DFT results

* KB5C (space group P4/nmm, No. 129): DFT (PBE) theoretical direct band gap 1.07 eV
* YNi2Tl (space group Pmma, No. 51): r2SCAN meta-GGA compression modulus 96 GPa
* CsCuUTe3 (space group Cmcm, No. 63): HSE06 hybrid DFT theoretical energy gap 1.59 eV
* LaCo3B2 (space group P6/mmm, No. 191), NM calculation: r2SCAN meta-GGA enthalpy of formation -0.24 eV per atom
* Rb2Cr3Te2S2 (space group Fmm2, No. 42): r2SCAN+rVV10 volume 27.7 Å3/atom
* TiMnPt (space group P4/nmm, No. 129): r2SCAN meta-GGA (remark: the magnetic order is undecided) maximum on-site magnetic moment 3.93 μ_B, μ_0M_s 0.11 T, Fermi-level spin polarization magnitude 12 %, energy of the lowest non-ferromagnetic order relative to the ferromagnetic state -208 meV per magnetic atom
* Gd2Al3Ge4 (space group Cmce, No. 64): r2SCAN meta-GGA (remark: the magnetic order is undecided) magnetic moment per atom 0.00 Bohr magnetons per atom
* Li2SrAs (space group P4/nmm, No. 129): r2SCAN+rVV10 enthalpy of formation -0.84 eV per atom
* Cs2VP2 (space group Ibam, No. 72): HSE06 hybrid DFT theoretical direct band gap 0.66 eV, density 3.67 g cm⁻³
* Cu4SiO4 (space group I-4m2): r2SCAN meta-GGA density 4.40 g cm⁻³, decomposition energy ΔEd (compound minus competing phases) 132 meV per atom, cohesive energy of the solid 4.73 eV per atom
* Ba3MnSe5 (space group I4/mcm, No. 140): r2SCAN+rVV10 maximum on-site magnetic moment 3.05 μ_B, μ_0M_s 0.00 T
* KLa2NiO5 (space group P21/c, No. 14): r2SCAN+U (remark: the magnetic order is undecided) maximum on-site magnetic moment 0.86 μ_B, μ_0M_s 0.09 T, energy of the lowest non-ferromagnetic order relative to the ferromagnetic state 0.0 meV per magnetic atom
* Mn2CrI6 (space group P21/c): r2SCAN+U+rVV10 density 5.07 g cm⁻³, decomposition energy ΔEd (compound minus competing phases) 25 meV per atom
* Re3S2Br5 (space group R3, No. 146): r2SCAN+rVV10 theoretical energy gap 2.23 eV
* HgBr2 (space group P42/mnm, No. 136): r2SCAN meta-GGA volume 34.1 Å3/atom [expt.: HgBr2 (Cmc21): volume = 32.73 Å³/atom (diffraction)]
* Fe2MoO6 (space group I4/mmm, No. 139): DFT (PBE) maximum on-site magnetic moment 3.13 μ_B, μ_0M_s 0.00 T, energy of the lowest non-ferromagnetic order relative to the ferromagnetic state -587 meV per magnetic atom
* Ni4BeAs (space group Pmn21): r2SCAN meta-GGA magnetic moment per atom 0.00 Bohr magnetons per atom
* Mg4CdPbBi2 (space group R3m, No. 160): r2SCAN meta-GGA density 6.25 g cm⁻³, decomposition energy ΔEd (compound minus competing phases) 41 meV per atom, cohesive energy of the solid 2.11 eV per atom, total density of states (TDOS) at EF 0.07 per eV per atom
* Co2Pt (space group Immm): r2SCAN meta-GGA maximum on-site magnetic moment 2.09 μ_B, μ_0M_s 1.35 T, Fermi-level spin polarization magnitude 72 %, energy of the lowest non-ferromagnetic order relative to the ferromagnetic state 131 meV per magnetic atom
* PCl6 (space group P-1): r2SCAN+D4 magnetic moment per atom 0.00 Bohr magnetons per atom
* CdInGaTe4 (space group I-4, No. 82): HSE06 hybrid DFT magnetic moment per atom 0.00 Bohr magnetons per atom
* Mn2Ge3O8 (space group C2/m, No. 12): r2SCAN+U volume 10.7 Å3/atom
* BaTe3 (space group P-421m, No. 113): r2SCAN meta-GGA magnetic moment per atom 0.00 Bohr magnetons per atom
* NbNiB2 (space group Pnma, No. 62): r2SCAN meta-GGA density 7.48 g cm⁻³, decomposition energy ΔEd (compound minus competing phases) 11 meV per atom, cohesive energy of the solid 6.53 eV per atom, total density of states (TDOS) at EF 0.43 per eV per atom